First-principles data

face-centered cubic La by PET-OMAD-S (machine-learned potential) => isotropic Poisson ratio (VRH) 0.472, longitudinal wave velocity of the polycrystalline aggregate 2.094 km s⁻¹, isotropic aggregate VS 0.486 km s⁻¹, elastic Debye temperature θD 51.11 K [experiment: Poisson's ratio = 0.28 (fcc, polycrystal, derived from measured elastic moduli), Debye temperature = 142 K (β, calorimetric, low-temperature limit); La (P63/mmc): longitudinal speed of sound = 2.8 km/s, transverse speed of sound = 1.51 km/s]
Al1 Ga1 P2 (I-42d) by GFN1-xTB (tight binding) => average volume per atom 21.9 A^3/atom
Sr3La (Pm-3m) by DFT (LDA) => N(E) within ~0.4 eV of EF 1.798 states/eV per atom
W3Ti2 (I4/mmm), on the lattice of W3Mo2 by revPBE => N(E) within ~0.2 eV of EF 1.204 states/eV per atom